First-principles data

Calculations on WSnO$_5$ (space group Pmn2$_1$) (-1% biaxial strain in the (001) plane) with DFT (PBE) yield a lattice parameter a of 3.779 Å, a unit-cell parameter b of 3.854 Å, a unit-cell edge length c of 13.81 Å, a ρ$_{calc}$ of 6.316 g/cc, an average nearest-neighbour interatomic distance of 1.896 Å and a shortest bond length from O to its first coordination sphere of 1.791 Å. With HSEsol, we obtain for OsNa$_2$Br$_6$ (space group Fm$\bar{3}$m) a net magnetization of 0.2 μB per atom. Experiment gives AgCsO (I4/mmm) at ambient pressure a volume of 26.96 Å³/atom (diffraction). With PBE+D3(BJ), we obtain for AgCsO (space group I4/mmm) (at 6 GPa) an atomic volume of 23 Å³ per atom. In experiments on Cs2S3 (Cmc21), the volume is 34.21 Å³/atom (diffraction). Calculations on Cs2S3 (space group Cmc21) with PET-MAD-S 1.6 (machine-learned potential) yield an atomic volume of 35 Å³ per atom. With DFT (PBE), we obtain for Ge3Sn (space group P3m1) an atomic volume of 27 Å³ per atom. Calculations on Sn$_2$Al$_2$Ni$_7$ (space group P$\bar{6}$m2) with MACE-MPA-0 (machine-learned potential) yield a bulk modulus K of 139 GPa. In the lab, NiSe (P63/mmc) at ambient pressure shows a volume of 15.51 Å³/atom (diffraction). With DFT-LDA, we obtain for hexagonal NiSe (space group P6$_3$/mmc) (at 5 GPa) an atomic volume of 14 Å³ per atom. Experimentally, GaTe0.5Se0.5 (alloy, monoclinic, C2/m) has a band gap of 1.8 eV (nanostructure, photoluminescence). With HSE06@PBE, we obtain for Ga2TeSe (space group P-6m2) (-1% uniaxial strain along [1-100]) a theoretical lowest direct bandgap of 0.773 eV. Calculations on Ga$_2$In$_2$As$_3$Sb (space group Pm) with PET-MAD-S 1.6 (machine-learned potential) yield an E$_f$ of -0.3 eV atom⁻¹. With vdW-DF, we obtain for Pt$_2$ZrSe$_6$ (space group P$\bar{3}$m1) (-2.4% biaxial strain in the (0001) plane) a theoretical VBM–CBM gap of 0.0 eV. Calculations on ZnSiP$_2$ (space group P3m1) with DFT (PBE) yield a lowest optical phonon frequency at Γ (imaginary shown as negative) of 83.26 1/cm. With DFT (PBEsol), we obtain for Pt$_8$Co$_5$Fe$_3$ (space group Amm2) an atomic volume of 13 Å³ per atom. Calculations on BiHgEu$_2$ (space group Fm$\bar{3}$m) with DFT (PBEsol) yield a Fermi velocity averaged over the Fermi surface of 3.438 10⁵ m/s and a maximum spin magnetic moment on a single atom of 6.877 μB. Calculations on SnCd$_2$GeO$_6$ (space group R3) with MACE-MPA-0+D3(BJ) (machine-learned potential) yield an atomic volume of 12 Å³ per atom. In the lab, unstrained SiO2 (quartz, P3121) shows a = 4.913, c = 5.405 Å (298 K). In the lab, unstrained SiO2 (β-quartz (low-temperature form, trigonal), P3121) shows a density of 2.65 g/cm³ (293 K). With DFT (PBE), we obtain for low quartz (SiO$_2$) (+1% uniaxial strain along [1-100]) a lattice parameter a of 5.059 Å, a unit-cell edge length c of 5.503 Å, a ρ$_{calc}$ of 2.467 g/cc, an average nearest-neighbour interatomic distance of 1.626 Å, a shortest bond length from Si to its first coordination sphere of 1.626 Å and a d$_{max}$ from Si to its first coordination shell of 1.629 Å. Calculations on ZrTi3N4 (space group Imma) with DFT (PBEsol) yield an E$_f$ of -1.9 eV atom⁻¹. Calculations on Li3Bi (space group P63/mmc) with DFT-LDA yield an atomic volume of 20 Å³ per atom. With DFT (r2SCAN), we obtain for Si5GeP8 (space group Cc) a P-site bond length averaged over the 3 nearest neighbours of 2.260 Å. In the lab, TiO (C2/m) shows a = 5.862, b = 4.143, c = 9.342 Å (monoclinic vacancy-ordered Ti5O5, A12/m1 setting, X-ray powder diffraction, on the paper's own axes) and a density of 4.93 g/cm³ (α, monoclinic, theoretical density). Calculations on α-TiO with DFT (PBEsol) yield a lattice parameter a of 9.217 Å, a unit-cell parameter b of 4.126 Å, a unit-cell edge length c of 5.765 Å, a ρ$_{calc}$ of 5.068 g/cc, an average nearest-neighbour interatomic distance of 2.021 Å and a β (conventional cell) of 107.4 °. With DFT (r2SCAN), we obtain for In$_4$Ni (space group I4/mmm) an electronic density of states near the Fermi level (within about 0.2 eV) of 0.428 states/eV per atom. Calculations on an isolated sheet of Pd$_5$CoBr$_2$ with DFT (PBEsol) yield an average nearest-neighbour interatomic distance of 2.644 Å, a distance between the outermost atomic planes of 7.241 Å, a lattice parameter a of 3.870 Å and a Br-site bond length averaged over the 4 nearest neighbours of 2.638 Å. Calculations on GeSe$_2$ (space group I$\bar{4}$2d) with DFT (PBE) yield a bulk modulus K of 15 GPa. Calculations on SrGeCO (space group P3m1) with SCAN (remark: doubtful: it includes the strain energy of another functional's geometry) yield an E$_f$ of -0.8 eV atom⁻¹. Calculations on Al$_2$Ga$_2$AsP$_3$ (space group Fmm2) (+2% uniaxial strain along [010], other dimensions held) with GW (G0W0@PBE) yield a theoretical VBM–CBM gap of 1.9 eV. With DFT (PBEsol), we obtain for Ge$_2$N$_2$O (space group Cc) (-0.5% uniaxial strain along [010]) a harmonic mean of the directional hole effective masses of 1.835 m0. Calculations on HgNiSi$_4$ (space group P4/mmm) (at 6 GPa) with SCAN yield an electronic density of states near the Fermi level (within about 0.2 eV) of 0.402 states/eV per atom. With DFT (PBEsol), we obtain for MoNb (space group Cmm2) (-1.5% biaxial strain in the (001) plane, other dimensions held) an electronic density of states near the Fermi level (within about 0.2 eV) of 0.604 states/eV per atom, a total energy per atom referenced to zero strain of 12.97 meV/atom and a mean in-plane normal stress in the tension-positive convention of -8.247 GPa. Calculations on Ge$_3$HfF$_{10}$ (space group Pmmm) with GLLB-SC (remark: doubtful) yield a harmonic mean of the directional hole effective masses of 2.249 m0. Calculations on Sn$_2$NiAg$_5$ (space group Pm) (+1.2% biaxial strain in the (100) plane) with DFT (PBEsol) yield a d$_{max}$ from Ni to its first coordination shell of 3.092 Å and a lattice strain Δd/d$_0$ of the (100) planes of -1.404 %. With BLYP, we obtain for an isolated sheet of WAsBr (+1% biaxial strain in its plane) (remark: doubtful) a VBM depth below vacuum of 5.4 eV. Calculations on HfNbTi2O8 (space group Cmm2) (5 GPa) with DFT (r2SCAN) yield a maximum spin magnetic moment on a single atom of 0.388 μB. As measured, FePt3 (disordered, Fm-3m) has a saturation moment per atom of 1 μB (disordered by plastic deformation, 24.9 at.% Fe). With LAK, we obtain for isoferroplatinum (FePt$_3$) (remark: not the ground state) a net magnetization of 1.3 μB per atom.